1. Zn2CdMgS4 (space group I-42m, #121): GGA-PBEsol K0 68 GPa
2. PbCd2S2Te (space group P3m1, #156): GGA-PBEsol hole eff. mass (directional harmonic avg.) 0.292 m₀
3. TiTaC (space group P31m, #157): r2SCAN+SOC V/N 13.4 A^3/atom
4. Lu2O3 (space group Pnma): r²SCAN calculated density 11.08 g cm⁻³, average nearest-neighbor distance 2.215 Å, unit-cell parameter a 5.853 Å, cell parameter along the b axis 3.228 Å, unit-cell parameter c 12.63 Å, average Lu-site bond length (first coordination sphere) 2.333 Å; vs experimental value: Lu2O3 (Ia-3): density = 9.42 g/cm³ (theoretical density)
5. W2Ta2O11 (space group R-3m, #166): GGA-PBEsol calculated direct band gap 2.822 eV
6. RbCO3 (space group R-3c, #167), on the lattice of CsCO3: GGA-PBEsol lowest zone-center optical phonon frequency (negative if imaginary) 46.76 1/cm
7. MgCd2Zn2O5 (space group R3m), +2% biaxial strain in the (10-10) plane, other dimensions held: SevenNet-0+D3(BJ) (machine-learned potential) (remark: without LO-TO splitting) highest-frequency Γ mode without LO–TO splitting 536 1/cm
8. YInSc5N7 (space group R3m, #160): GGA-PBEsol lowest zone-center optical phonon frequency (negative if imaginary) 76.31 1/cm, orientation-averaged phonon thermal conductivity at 300 K 11.68 W/mK, κ_lat ⊥ c at 300 K 13.11 W/mK, c-axis phonon thermal conductivity κph at T = 300 K 8.813 W/mK, average κL at 300 K (isotopically pure) 11.68 W/mK
9. AlPt4Ti (space group Cmmm, #65), +3% biaxial strain in the (001) plane: r²SCAN (remark: without LO-TO splitting) highest-frequency Γ mode without LO–TO splitting 365 1/cm
10. Ba3P6N8O6 (space group P-3, #147): GGA-PBEsol V/N 13.0 A^3/atom; vs experimental value: volume = 13.03 Å³/atom (297 K, diffraction)
11. Ta2VN3 (space group Ima2): PET-OMat-S (machine-learned potential) GH 159.2 GPa, Hill Young's modulus EH 405.5 GPa, VRH Poisson's ratio 0.273, polycrystalline longitudinal sound velocity 6.624 km s⁻¹, polycrystalline transverse sound velocity 3.700 km s⁻¹, θD from elastic constants 554.4 K
12. AlCuIr2 (space group Fm-3m, #225): HSEsol K0 267 GPa
13. GaYF6 (space group Fm-3m, #225), +2% biaxial strain in the (001) plane, other dimensions held: HSE06+BSE Eb (lowest direct exciton) 2.294 eV, first bright exciton energy EX 6.864 eV, refractive index at 589 nm including excitonic effects 1.487
14. Ga2Cs2SeTe3 (space group C2, #5): r²SCAN hole eff. mass (directional harmonic avg.) 0.733 m₀
15. AlNi2Si (space group Fm-3m, #225): LDA N(E) within ~0.2 eV of EF 0.289 states/eV per atom, average vF 8.131 10⁵ m/s
16. IrO3 (iridium trioxide) (space group P6322, #182): HSE N(E) within ~0.2 eV of EF 0.466 states/eV per atom
17. TiGeO4 (space group I-4m2, #119), +2.4% biaxial strain in the (001) plane: GGA-PBEsol hole eff. mass (directional harmonic avg.) 1.662 m₀, total energy per atom referenced to zero strain 10.58 meV/atom, mean in-plane normal stress in the tension-positive convention 6.439 GPa
18. ordered Mg0.25Zn0.75Se (space group Pm, #6): PBEsol+D3(BJ) (remark: without LO-TO splitting) highest-frequency Γ mode without LO–TO splitting 324 1/cm
19. HgLiAgSiSe4 (space group I-4, #82): SevenNet-l3i5 (machine-learned potential) ΔEf -0.50 eV atom⁻¹
20. Li3HfZr2Se6 (space group P-31m): GGA-PBEsol N(E) within ~0.4 eV of EF 0.377 states/eV per atom, GH 40.30 GPa, Hill Young's modulus EH 98.04 GPa, highest Gamma-point phonon wavenumber of the calculated cell 327.7 1/cm, formation energy referenced to the P-3m1 phases of LiZrSe2 and LiHfSe2 -1.502 meV/atom, VRH Poisson's ratio 0.216
21. Ga2TeS2 (space group I41md, #109): WC (remark: doubtful: it includes the strain energy of another functional's geometry) formation energy referenced to the I41md phases of Ga2S3 and Ga2Te3 -40.20 meV/atom
22. zincblende gallium arsenide: r²SCAN orientation-averaged phonon thermal conductivity at 300 K 44.05 W/mK, average κL at 300 K (isotopically pure) 45.20 W/mK; vs experimental value: thermal conductivity = 0.46 W/(cm K) (high resistivity)
23. Ni2PtRu3W2 (space group Fmmm, #69): PET-OMat-S (machine-learned potential) GH 131.9 GPa, Hill Young's modulus EH 340.8 GPa, highest Gamma-point phonon wavenumber of the calculated cell 237.0 1/cm, formation energy referenced to the P4/mmm phases of WRu2Ni and WPt2Ni -20.91 meV/atom, VRH Poisson's ratio 0.291, polycrystalline longitudinal sound velocity 5.503 km s⁻¹
24. BaLa (space group Cmmm): r²SCAN V/N 47.8 A^3/atom